Hg4Te3Se [P-43m] (uniaxial strain ε = -0.8% along [110]) was studied in DFT-LDA, where its atomic volume equals 32.2 Å3/atom. PtPdGeSi [Pm] (uniaxial strain ε = +2.4% along [100]) was studied in GGA-PBEsol, where its average DOS within approximately ±0.2 eV of the Fermi level equals 0.271 states/eV per atom, its strain energy Es equals 3.586 meV/atom and its uniaxial tensile stress (negative in compression) equals 3.191 GPa. ZrPt7Si5Ge3 [Pm] was studied in PET-OMat-S (machine-learned potential), where its bulk modulus equals 142 GPa. Experimentally, LiBr (Fm-3m) at ambient pressure has an optical gap of 7.2 eV (lowest absorption peak). Within GGA-PBE, B1 LiBr (pressurized to 1.5 GPa) is found to have a calculated electronic band gap of 5.25 eV. As measured, MgY (Pm-3m) has a shear modulus of 26.8 GPa (Voigt average from measured stiffnesses), a C11 of 53.3 GPa, a C12 of 36.4 GPa and a C44 of 39 GPa. Within MEAM (force field), B2 MgY (starting from the Pmma phase) is found to have a G_VRH of 22.26 GPa, an isotropic Young's modulus in the Voigt–Reuss–Hill (VRH) scheme of 57.32 GPa, an elastic tensor component C11 of 64.82 GPa, an elastic tensor component C12 of 35.03 GPa, an elastic tensor component C44 of 29.14 GPa and an energy relative to the CsCl-type phase of 0.00 meV/atom. InGaPI [P4mm] was studied in MACE-MPA-0 (machine-learned potential) (remark: doubtful: it includes the strain energy of another functional's geometry), where its formation energy per atom equals 0.00 eV atom⁻¹. NaLaZr2O6 [Pmma] (+2.4% biaxial strain in the (010) plane) was studied in r2SCAN meta-GGA, where its unit-cell parameter a equals 5.906 Å, its b equals 8.036 Å, its c equals 5.868 Å, its crystal density equals 5.251 g/cm3, its average nearest-neighbor distance equals 2.159 Å and its smallest first-neighbour distance of oxygen equals 2.022 Å. HGaO2 [P213] was studied in DFT-LDA (remark: doubtful: it includes the strain energy of another functional's geometry), where its total-energy difference E − E_Pmn21 equals 82.81 meV/atom. Within GGA-PBE, TaNbSe3 [P21/m] (uniaxial strain ε = -3% along [010]) is found to have an atomic volume of 20.2 Å3/atom. Sn5Ge3O8 [Cm] was studied in PBE0@PBE, where its calculated smallest valence-to-conduction band gap at the same k-point equals 3.144 eV. Within r2SCAN meta-GGA, TiTa2NbC4 [C2/m] (+2% axial strain along [100] at fixed cross-section) is found to have an average DOS within approximately ±0.2 eV of the Fermi level of 0.314 states/eV per atom, a strain energy Es of 7.594 meV/atom and a uniaxial tensile stress (negative in compression) of 11.03 GPa. Within GGA-PBEsol, In2Al2AsSb3 [Pmm2] (-0.8% biaxial strain in the (100) plane) is found to have an atomic volume of 29.8 Å3/atom. When unstrained GeBi4Te7 (layered, alternating Bi2Te3 quintuple and GeBi2Te4 septuple layers, PbBi4Te7 type, P-3m1) is measured, the band gap is 0.17 eV (single crystal, 23 K, ARPES). Within rev-vdW-DF2, GeBi4Te7 [P-3m1] (-3% biaxial strain in the (0001) plane) (remark: doubtful) is found to have a calculated electronic band gap of 0.52 eV. Ru2Co [P-3m1] (constrained to the Ru2Pt lattice) was studied in GGA-PBEsol, where its average nearest-neighbor distance equals 2.661 Å and its mean bond length between the Co site and its 12 nearest neighbours equals 2.684 Å. Within GGA-PBEsol, a two-dimensional crystal of NbSe2 is found to have a work function Φ of 5.57 eV. Within PBE+D4, CdZnO2 [P3m1] ((0001) biaxial strain, ε = +4.5%) is found to have a strain energy Es of 22.29 meV/atom and an average in-plane normal stress (+ tensile, − compressive) of 5.308 GPa. Within r2SCAN meta-GGA, TaNb3N4 [P3m1] is found to have an average DOS within approximately ±0.2 eV of the Fermi level of 0.516 states/eV per atom. Within PET-OMat-S (machine-learned potential), GaAsP2Se6 [P21] is found to have a bulk modulus of 9 GPa. Within AM05, MoFe2Al [Fm-3m] (remark: not the ground state) is found to have a net magnetization of 0.19 μB/atom. WMoSTe3 [P3m1] (uniaxial strain ε = -1% along [11-20]) was studied in DFT-LDA, where its calculated electronic band gap equals 0.41 eV. Hf2GeSiO8 [I-4] was studied in MACE-MPA-0 (machine-learned potential), where its bulk modulus equals 223 GPa. Measurements on NiCl2 (R-3m) at ambient pressure find a volume of 20.31 Å³/atom (diffraction). Within PBE+D3(BJ), CdCl2-type NiCl2 [R-3m] (pressurized to 3 GPa) is found to have an atomic volume of 18.0 Å3/atom. AlHg [P-6m2] was studied in PET-MAD-S 1.6 (machine-learned potential) (remark: doubtful: it relaxed to a cell whose proportions differ from the given one's by over 8%), where its atomic volume equals 20.1 Å3/atom. Within r2SCAN meta-GGA, TiReTe4 [P-6m2] is found to have an average DOS within approximately ±0.2 eV of the Fermi level of 0.484 states/eV per atom and a spin polarisation of the electronic states near the Fermi level of 31.22 %.